Benchmark for AgBiCr2O8 (I-4)

Lattice constant c: experiment: 11.909 Å (diffraction) | calculated: PBE 11.83 Å; r²SCAN 11.62 Å; PBEsol 11.54 Å
Volume: experiment: 12.94 Å³/atom (diffraction) | calculated: HSE06+D3 12.25 Å³/atom; PBE 12.96 Å³/atom; PBEsol 12.23 Å³/atom; r²SCAN 12.45 Å³/atom; rVV10+U 12.87 Å³/atom; r2SCAN+rVV10 12.25 Å³/atom; PBEsol+U 12.41 Å³/atom; PET-MAD-S 1.6 (machine-learned potential) 12.48 Å³/atom; MACE-MPA-0 (machine-learned potential) 13.25 Å³/atom
Lattice constant a: experiment: 5.106 Å (diffraction) | calculated: r²SCAN 5.07 Å; PBE 5.129 Å; PBEsol 5.042 Å